Simulation summary

With PBE+D3(BJ), we obtain for K$_4$HI$_3$ (P4/mmm) (remark: doubtful) a hole mass (harmonic mean over directions) of 9.243 m_e.

With DFT (PBEsol), we obtain for TaNbAs$_2$ (Imm2) (+1% biaxial strain in the (001) plane, other dimensions held) an energy relative to the unstrained cell of 4.545 meV/atom and a mean in-plane stress, positive in tension of 4.343 GPa.

Calculations on YCu (Pm-3m) with DFT (PBEsol) (remark: doubtful) yield a density of states within about 0.2 eV of the Fermi level of 0.564 states/eV per atom and a mean Fermi velocity of 6.009 10⁵ m/s.

With DFT (r2SCAN), we obtain for In$_2$GaAlAs$_2$P$_2$ (Pmm2) (+4.5% shear strain between [100] and [010]) a calculated smallest direct gap of 1.281 eV.

Measurements on Cs2TeCl6 (Fm-3m) find an optical gap of 3.15 eV (powder, 300 K, UV-vis absorption). With DFT (LDA), we obtain for vacancy-ordered double perovskite Cs2TeCl6 (Fm-3m) a calculated band gap of 2.22 eV.

Calculations on 1T-CrSe$_2$ (+2% uniaxial strain along [11-20]) with DFT (LDA) yield a magnetic moment of 0.75 μB/atom.

Calculations on cubic VC with DFT (PBE) yield a bulk modulus of 307 GPa.

Calculations on H$_2$TaNbO$_6$ (R-3) with WC yield a formation energy of -2.14 eV/atom.

Calculations on Te$_3$MoO$_{12}$ (Im-3m) with DFT (LDA) (remark: doubtful) yield a hole mass (harmonic mean over directions) of 1.249 m_e.

With SevenNet-0+D3(BJ) (machine-learned potential), we obtain for ScPb2TaO6 (Amm2) a bulk modulus of 112 GPa.

In the lab, SiC (cubic, F-43m) shows a smallest direct gap of 6.0 eV (300 K). With PBE0, we obtain for SiC (P3m1) a calculated smallest direct gap of 4.679 eV.

Calculations on GeSi$_3$C$_4$ (Pmm2) (at 1 GPa) with r²SCAN+rVV10 yield a lattice constant a of 2.594 Å, a lattice constant b of 2.843 Å, a lattice constant c of 12.10 Å, a density of 3.814 g/cm³, a mean distance to the nearest neighbour of 1.867 Å and a shortest distance from C to its first shell of neighbours of 1.554 Å.

With DFT (r2SCAN), we obtain for RuAl2 (Fddd) (-1% uniaxial strain along [100]) a longest distance from Ru to its first shell of neighbours of 2.697 Å and a mean transverse strain of 0.204 %.

With DFT (PBEsol), we obtain for Zn$_2$ScAl$_3$O$_8$ (Cm) an electron effective mass of 0.33 m_e.

Calculations on Pb$_2$AlNbO$_6$ (P4/mmm) with DFT (LDA) (remark: doubtful) yield a mean electronic relative permittivity of 7.156.

With optB86b-vdW, we obtain for HfPtS$_4$ (P2/m) (+2% biaxial strain in the (100) plane) an energy relative to the unstrained cell of 6.933 meV/atom and a mean in-plane stress, positive in tension of 2.764 GPa.

With DFT (PBE), we obtain for Ge5SiN8 (I-4) (+4.5% shear strain between [100] and [001]) (remark: without LO-TO splitting) a highest zone-center phonon of 855 cm-1.

Calculations on SnGe (P63mc) (at 6 GPa) with DFT (PBEsol) yield a density of 6.115 g/cm³, a mean distance to the nearest neighbour of 2.563 Å and a shortest distance from Sn to another atom of 2.563 Å.

With DFT (PBEsol), we obtain for NbTaMo$_2$ (Fm-3m) a density of states within about 0.2 eV of the Fermi level of 0.583 states/eV per atom, a mean Fermi velocity of 8.126 10⁵ m/s, a shear modulus (Hill average) of 91.51 GPa, a Young's modulus (Hill average) of 243.8 GPa, an elastic constant C11 of 409.9 GPa and an elastic constant C12 of 157.9 GPa.

With MACE-MPA-0 (machine-learned potential), we obtain for GeBi$_2$Te$_4$ (I-4m2) a lowest optical phonon at the zone centre (negative if imaginary) of -89.48 cm⁻¹.

Calculations on Mn$_6$OsPtN$_2$ (P4/mmm) with LAK (remark: doubtful) yield a magnetic moment of 1.91 μB/atom.

With MACE-MPA-0 (machine-learned potential), we obtain for TiV$_2$RuO$_6$ (R3) (+0.5% biaxial strain in the (0001) plane) a volume of 10.7 Å³/atom.

With MACE-MPA-0 (machine-learned potential), we obtain for Cs$_2$AuGaI$_6$ (P4/mmm) (remark: without LO-TO splitting) a highest zone-center phonon of 123 cm-1.

With DFT (PBE), we obtain for Ba2TiRuO6 (P4/mmm) (+1.5% biaxial strain in the (100) plane) a lattice constant c of 8.239 Å, a density of 6.470 g/cm³, a mean distance to the nearest neighbour of 2.176 Å, a shortest distance from Ti to its first shell of neighbours of 1.984 Å, a longest distance from Ti to its first shell of neighbours of 2.040 Å and a strain normal to the (100) plane of -1.272 %.

Calculations on Ga$_2$PAs (Cm) (+3.6% biaxial strain in the (010) plane) with MACE-MPA-0 (machine-learned potential) yield an energy relative to the unstrained cell of 20.44 meV/atom and a mean in-plane stress, positive in tension of 3.869 GPa.

With DFT (PBE), we obtain for PbWO$_5$ (Pm) (remark: doubtful: it includes the strain energy of another functional's geometry) a formation energy of -1.56 eV/atom.

With DFT (PBE), we obtain for Sn3Ge8Si3 (Cm) (+2.25% uniaxial strain along [001]) a longest distance from Sn to its first shell of neighbours of 2.820 Å and a mean transverse strain of -0.584 %.

With PET-OMat-S (machine-learned potential), we obtain for Pd$_4$GeSi$_3$ (R3) (remark: without LO-TO splitting) a highest zone-center phonon of 256 cm-1.

Calculations on CdZn$_2$S$_2$Te (P3m1) (-1% biaxial strain in the (11-20) plane) with Stillinger-Weber (force field) yield a volume of 23.9 Å³/atom.

Calculations on HfNi$_2$Si$_2$ (I4/mmm) with DFT (LDA) yield a density of states within about 0.2 eV of the Fermi level of 0.524 states/eV per atom.

Calculations on FeNiSbI (P3m1) with PET-OMat-S (machine-learned potential) (remark: doubtful: it relaxed to a cell whose proportions differ from the given one's by over 8%) yield an elastic constant C11 of 51.98 GPa, an elastic constant C12 of 46.76 GPa, an elastic constant C13 of 25.02 GPa, an elastic constant C33 of 55.31 GPa and an elastic constant C44 of -9.68 GPa.

With DFT (PBEsol), we obtain for WSO6 (P4mm) a formation energy of -1.39 eV/atom.